According to r2SCAN, hexagonal Pd6SrGe4 (P-6m2) has a real part ε1 of the complex permittivity for 633 nm light of -0.02 and an imaginary part of the dielectric constant at a wavelength of 633 nm of 15.

According to r2SCAN, tetragonal ZnRaAsF (P4/nmm) has an average electron effective mass of 0.23 mₑ.

At the r2SCAN level, tetragonal Ru2ZrY (P4/mmm) shows a perceptual lightness L* of 75, a CIELAB a* of 3, a CIE 1976 b* coordinate of 4 and a CIE 1976 a,b chroma of 5.

At the r2SCAN level, triclinic NaKB12H12 (P1) shows a closest B–H contact distance of 1.19 Å, a closest Na–H contact distance of 2.19 Å and a closest K–H contact distance of 2.54 Å.

According to r2SCAN+SOC, orthorhombic CoMnP (Pnma) has a spin-only saturation magnetization μ₀M_s of 1.08 T. Measurements on it find a net moment of 1.01 μB/atom (from the magnetisation).

At the r2SCAN level, monoclinic Y6P2Se3S (C2/m) shows a plasma frequency of 3.71 eV, an rms electron group velocity at EF of 6.15 ×10⁵ m/s, a λ × ρ0 of 23.3 ×10⁻¹⁶ Ω m², a ħω_p,min of 3.05 eV, a Drude plasma energy (maximum over directions) of 4.14 eV and a resistivity scaling figure of merit ρλ for the best axis of 19.4 ×10⁻¹⁶ Ω m².

At the r2SCAN+U level, monoclinic Mo2YCaO6 (Pm) shows a formation enthalpy of -2.8 eV per atom.

According to r2SCAN+rVV10, monoclinic YCeC2Br2 (Cm) has a formation enthalpy of -1.3 eV per atom.

At the r2SCAN level, monoclinic Pt3Te2 (C2/c) shows an elastic modulus c11 of 185 GPa, an elastic modulus c12 of 105 GPa, an elastic modulus c13 of 106 GPa, an elastic modulus c22 of 231 GPa, an elastic modulus c23 of 116 GPa and an elastic modulus c33 of 199 GPa.

At the r2SCAN level, orthorhombic Au2CuTi (Pmmn) shows an unscreened Drude ħω_p of 4.16 eV, a minimum Drude plasma frequency over polarization directions of 3.51 eV, an energy of the lowest plasmon mode of 11.10 eV, a solar absorptance of an opaque sample of 44 %, a luminous transmittance of a 10 nm thick film of 29 % and a spectral width of the hyperbolic regime of 0.00 eV.

According to r2SCAN+U, SrMn2CrF8 (Cmmm) has a modulus of elasticity in shear of 20.6 GPa, an E-modulus of 56.6 GPa, a negative ratio of transverse to axial strain of 0.37, a D_calc of 3.78 g cm⁻³, a B of 71.1 GPa and a universal anisotropy index A^U of 7.1.

At the r2SCAN level, tetragonal Ga2NiZr (I4mm) shows a number of electrons in occupied 4p states per Ga atom of 2.3 and a Ga 4p-band center vs. EF (occupied states) of -3.76 eV.

At the r2SCAN+rVV10 level, orthorhombic RhSr3 (Cmcm) shows a ρλ product along the least favorable axis of 36.9 ×10⁻¹⁶ Ω m².

According to r2SCAN, TiCoPtZn (F-43m) has a number of electrons in occupied 3d states per Ti atom of 3.0, a Ti 3d-band center vs. EF (occupied states) of -2.49 eV, a number of electrons in occupied 3d states per Co atom of 7.9, a Co 3d-band center vs. EF (occupied states) of -2.21 eV, a number of electrons in occupied 5d states per Pt atom of 9.0 and a Pt 5d-band center vs. EF (occupied states) of -4.24 eV.

According to r2SCAN, tetragonal AuPtMg2 (P4/mmm) has a number of electrons in occupied 5d states per Pt atom of 9.4, a Pt 5d-band center vs. EF (occupied states) of -3.44 eV, a number of electrons in occupied 5d states per Au atom of 9.8 and an Au 5d-band center vs. EF (occupied states) of -5.08 eV.

At the r2SCAN level, Cu2CoGa (F-43m) shows a largest sphere-integrated spin magnetisation of 1.57 μB.